M'-lutetium orthotantalate by r²SCANh -> calculated least direct gap 5.91 eV, density 9.81 g/cm³, energy above competing phases -65 meV/atom; vs lab value: LuTaO4 (phase not stated): density = 9.75 g/cm³
erbium gallium sulfide (Er₃GaS₆) (Pnnm, No. 58) by HSE06 hybrid DFT (remark: 4f levels left out) -> calculated least direct gap 1.74 eV, calculated band gap with spin-orbit coupling 1.71 eV; vs lab value: Er3GaS6 (Cmc21): band gap = 3.08 eV (powder, optical absorption edge)
bismuth indium oxide (Bi₃InO₆) (R3̄, No. 148), spin polarization neglected by r²SCANh -> calculated least direct gap 3.44 eV, density 8.42 g/cm³
Cu₂HgSiTeS₃ (Cm, No. 8) by HSE06 hybrid DFT -> calculated least direct gap 1.25 eV, calculated band gap with spin-orbit coupling 1.21 eV
TbSb3Te6 (P21/m) by HSE06 hybrid DFT (remark: 4f levels left out) -> calculated least direct gap 0.79 eV
Zn₂GeS₄ (I4̄, No. 82) by r2SCAN meta-GGA -> calculated least direct gap 2.42 eV
Ca₃AsN (Pnma, No. 62) by r²SCANh -> calculated least direct gap 1.79 eV, calculated band gap with spin-orbit coupling 1.76 eV, density 3.26 g/cm³, energy above competing phases -136 meV/atom
strontium metaborate (SrB₂O₄) (Pbcn, No. 60) by HSE06 hybrid DFT -> calculated least direct gap 6.84 eV, density 3.30 g/cm³, energy above competing phases 7 meV/atom
CaAl₂Sb₂O₇ (R32, No. 155) by HSE06 hybrid DFT -> calculated least direct gap 4.62 eV
ZnAlAsSe (Pmn2₁, No. 31) by HSE06 hybrid DFT -> calculated least direct gap 2.55 eV, calculated band gap with spin-orbit coupling 2.47 eV
Ba₃Ga₃Ge₂TaO₁₄ (P321, No. 150) by HSE06 hybrid DFT -> calculated least direct gap 5.36 eV, density 5.74 g/cm³, energy above competing phases -20 meV/atom
cubic perovskite caesium calcium bromide by HSE06 hybrid DFT -> calculated least direct gap 5.97 eV
Ga₂TeSe₂ (Cc, No. 9) by HSE06 hybrid DFT -> calculated least direct gap 1.33 eV, calculated band gap with spin-orbit coupling 1.27 eV
Rb2Pt(BrO3)6 (R-3) by HSE06 hybrid DFT -> calculated least direct gap 4.23 eV
ordered In₀.₅Al₀.₅N (P3m1, No. 156) by HSE06 hybrid DFT -> calculated least direct gap 2.11 eV; vs lab value: In0.5Al0.5N (alloy, wurtzite, P63mc): optical gap = 2.56 eV (film, sputtered on sapphire, degenerate n-type 10^20-10^21 cm-3, Burstein-Moss shifted)
ordered Mg₀.₅Zn₀.₅S (Pna2₁, No. 33) by HSE06 hybrid DFT -> calculated least direct gap 4.04 eV